Simulation summary

Within HSE06@PBE, Se [P3121] (under -0.8% of biaxial strain in the (0001) plane) is found to have a calculated widest gap near the Fermi level of 0.712 eV and a calculated gap between filled and empty levels of 0.712 eV. In experiments on unstrained Se (P3121), the band gap is 1.74 eV. a (001)-oriented SnGeO4 surface [P21/c, #14] (7.4 Å film) was studied in RPBE, where its electron affinity equals 6.18 eV. A sheet of Al2TeSe [R3m, #160] (2 layers) was studied in LDA+SOC (remark: doubtful), where its electron affinity equals 4.31 eV. AuCuAl4 [I422] was studied in PBEsol, where its volume equals 16.0 Å³ per atom. a (11-20)-oriented wurtzite aluminium antimonide surface [P63mc, #186] (6.5 Å film) was studied in PBEsol, where its ionization energy equals 5.05 eV. As measured, AlSb (phase not stated) has an ionisation energy of 5.22 eV (photothreshold). The point defect V_F× in rock-salt lithium fluoride (54-atom cell) was studied in PBE, where its net spin moment of the cell equals 1 μB and its largest spin moment on one atom equals 0.017 μB. Within PBEsol, a (010)-oriented FeAsCl surface [Pmn21, #31] (5.7 Å film) (remark: doubtful) is found to have a surface energy of 1.83 J/m². Within revPBE, a (0001) slab of Ag (metallic silver) [R-3m, #166] (14.0 Å film) is found to have a calculated band gap of 0.00 eV. Measurements on bulk Ag (Fm-3m) find a band gap of 0 eV (a metal, no gap).